First-principles data

Compound; Space group; Case; Theory; Remark; Result; experiment
SnCuAg; P6̄m2; -; PBEsol; without LO-TO splitting; highest phonon wavenumber at q = 0 (without LO–TO splitting) 186 cm-1; -
hcp Ni; P6₃/mmc; -; HSE12; -; net magnetization 0.97 μB per atom; Ni (Fm-3m): saturation moment per atom 0.6043 μB
AlGaBaS₄; P4/nbm; -; r2SCAN; -; "lattice constant a 7.815 Å; length of lattice vector c 5.951 Å; mass density 3.310 g cm⁻³; mean nearest-neighbour distance 2.413 Å"; -
SnNi₈; I4/mmm; -; PBEsol; -; "density of states within about 0.2 eV of the Fermi energy 1.447 states/eV per atom; spin polarization ratio near the Fermi energy -53.00 %; maximum spin magnetic moment on a single atom 0.376 μB"; -
SnVS₂Se₂; Pm; under 6 GPa; rVV10; -; theoretical Eg 0.00 eV; -
cubic NiO; -; -; LDA (VWN); not the ground state; "density of states within about 0.4 eV of the Fermi energy 1.083 states/eV per atom; maximum spin magnetic moment on a single atom 0.000 μB"; ordered moment 1.77 μB (for Ni)
AlSc₂Cs₃Sb₃H₃; R3; -; r2SCAN+SOC; doubtful; hole effective mass mh* harmonically averaged over directions 2.970 m0; -
CdGe₂Cl₆; C2/m; -; HSE06; -; theoretical Eg 4.09 eV; -
AuAg₂Na₃F₆; C2/m; +1.6% (001) biaxial strain, out-of-plane dimension fixed; MS-PBEl; -; "strain-induced change in total energy 0.725 meV per atom; average in-plane stress (tensile positive) 0.750 GPa"; -
MoY₂O₂; I4/mmm; -; PBEsol; "not the ground state; doubtful"; spin polarization ratio near the Fermi energy -59.85 %; -
Pt2TeSSe2; C2/m; -; LDA; doubtful: it includes the strain energy of another functional's geometry; formation energy referenced to the P2/m phases of PtSSe and PtTeSe 30.56 meV per atom; -
Al₅P₃AsSb; R3m; -; PBEsol; doubtful: the gap is so narrow that the bands may be crossed or inverted; theoretical Eg 0.04 eV; -
CoMg₄; I4/m; -; PBEsol+DMFT; -; "largest screened d-shell local moment in the paramagnetic phase 0.259 μB; largest instantaneous d-shell moment m_inst 1.286 μB; quasi-particle mass in units of the bare band mass 1.404"; -
CsKS; R-3m; -; HISS; -; theoretical minimum direct energy gap 3.644 eV; -
NbSiP; P4/nmm; +1.5% shear, axes [001] and [110]; r2SCAN; without LO-TO splitting; highest phonon wavenumber at q = 0 (without LO–TO splitting) 458 cm-1; -
Cs2BaCaZnSe4; Cm; -; PET-OMAD-S (machine-learned potential); -; "Hill-averaged shear modulus GH 8.33 GPa; E_VRH 21.42 GPa; highest zone-center phonon frequency of the computed cell 258.6 cm-1; formation energy referenced to the C2/m phases of Cs₂BaZn₂Se₄ and Cs₂BaCa₂Se₄ 7.000 meV per atom; ν_VRH 0.286; longitudinal wave velocity of the polycrystalline aggregate 2.532 km/s"; -